orthorhombic Mn₃CoP₃ (Cmcm, orthorhombic) / r²SCAN+rVV10 / net spin moment: 0.00 μ_B/atom
trigonal V₂Cr₂GaAl (P3m1, trigonal), (101̄2) face / r2SCAN / surface energy γ: 2.07 J/m2
rhombohedral Ta₂Co₃Ni (R3̄m, rhombohedral), (101̄1) face / r2SCAN / surface energy γ: 2.77 J/m2
Mn2FeSbO6 (R3) / r²SCAN+U / net spin moment: 0.50 μ_B/atom; vs expt.: Mn2FeSbO6 (ilmenite-type, Fe/Sb disordered, R-3): saturation moment per atom = 0.435 μB (ceramic, 10 K, SQUID magnetometry)
BaWC2 (P1) / r²SCAN+rVV10 (remark: the magnetic order is undecided) / maximum local magnetic moment: 0.13 μB / saturation magnetization: 0.00 T / magnitude of the spin polarisation of the Fermi-level density of states: 13 %
monoclinic Tl₄O(CO₃) (Pc, monoclinic) / r²SCAN+rVV10 / E_f: -1.04 eV per atom
orthorhombic CdMn₂UO₆ (Ibca, orthorhombic) / r²SCAN+U / bulk modulus: 117 GPa
Cu3RuO4 (C2/m) / r2SCAN / cell volume per atom: 11.3 A^3/atom
monoclinic Ca₂La₃Ge₅ (C2/m, monoclinic) / r2SCAN / net spin moment: 0.00 μ_B/atom
orthorhombic BiScSe₃ (Fddd, orthorhombic) / r²SCAN+rVV10 / net spin moment: 0.00 μ_B/atom
orthorhombic ScGaHfO₅ (Cmc2₁, orthorhombic) / r2SCAN / net spin moment: 0.00 μ_B/atom
cubic TiPtPb (F4̄3m, cubic) / HSE06 / theoretical minimum direct band gap: 2.00 eV / theoretical fundamental gap including spin–orbit effects: 1.05 eV
orthorhombic BeSiN2 (Pna21), (110) surface / r2SCAN / surface energy γ: 2.44 J/m2
monoclinic PtMoS₄ (Pm, monoclinic) / r²SCAN+rVV10 / E_f: -0.59 eV per atom
cubic CsBPO₄F (P2₁3, cubic), wavelength: 589 / HSE06 with independent particles / α at 589 nm based on the HSE06 electronic structure: 0 per μm / ion-clamped IPA dielectric constant computed on HSE06 bands: 2.40 / Vd (HSE06 bands): 94.6
MnRuGa2 (Fm-3m) / r2SCAN / maximum local magnetic moment: 3.55 μB / saturation magnetization: 0.73 T / magnitude of the spin polarisation of the Fermi-level density of states: 20 % / min(E_non-FM) − EFM: 19.1 meV per magnetic atom
cubic CoN (F4̄3m, cubic), (111) face / r2SCAN / surface energy γ: 1.40 J/m2
orthorhombic MnInAl₂ (Cmcm, orthorhombic) / r2SCAN / volumetric mass density: 5.33 g/cm3 / E_compound − E_competing phases: 36 meV atom⁻¹ / crystal binding energy relative to isolated atoms: 3.36 eV per atom / DOS(EF): 0.38 per eV per atom
orthorhombic Cd₄BeO₅ (Cmc2₁, orthorhombic) / r2SCAN / E_f: -1.54 eV per atom
monoclinic Ni₃SnO₅ (Pc, monoclinic) / r²SCAN+U+rVV10 / net spin moment: 0.00 μ_B/atom
CuNb2Br2F12 (P-1) / rev-vdW-DF2 / cell volume per atom: 16.9 A^3/atom
orthorhombic Li₄MgFe₄Co₂SiAs₅ (Cmm2, orthorhombic) / r2SCAN / E_f: -0.35 eV per atom
MgZn2Se3 (Cc) / r2SCAN / G: 25 GPa / Young's modulus: 65 GPa
monoclinic CeFeC₂ (Cc, monoclinic) / r2SCAN / largest altermagnetic band splitting: 0.59 eV / avg. altermagnetic splitting ΔE_avg: 0.090 eV / energy of the lowest non-altermagnetic order relative to the lowest altermagnetic order: 19.0 meV per magnetic atom
cubic Cd₃IrO₆ (Ia3̄, cubic) / HSE06 / theoretical minimum direct band gap: 1.74 eV / volumetric mass density: 7.85 g/cm3 / E_compound − E_competing phases: 65 meV atom⁻¹
trigonal Zn₂Sn₂As₃P (P3̄m1, trigonal) / r²SCAN+rVV10 / net spin moment: 0.00 μ_B/atom
orthorhombic ScRhCu₂ (Pma2, orthorhombic), spin-unpolarized / r2SCAN / E_f: -0.47 eV per atom
hexagonal MoCo₃Ni₃ (P6₃/mmc, hexagonal) / r2SCAN / maximum local magnetic moment: 2.16 μB / saturation magnetization: 0.95 T / magnitude of the spin polarisation of the Fermi-level density of states: 4 % / min(E_non-FM) − EFM: 10 meV per magnetic atom
monoclinic Ca₄HfAs₄ (P2₁/c, monoclinic) / r2SCAN / net spin moment: 0.00 μ_B/atom
Sr3Au2O4 (P4/nmm) / r2SCAN / E_f: -1.81 eV per atom
cubic MgFeRuSi (F4̄3m, cubic) / r2SCAN / net spin moment: 0.00 μ_B/atom
triclinic Ni₃NbO₆ (P1̄, triclinic) / r²SCAN+U / cell volume per atom: 10.7 A^3/atom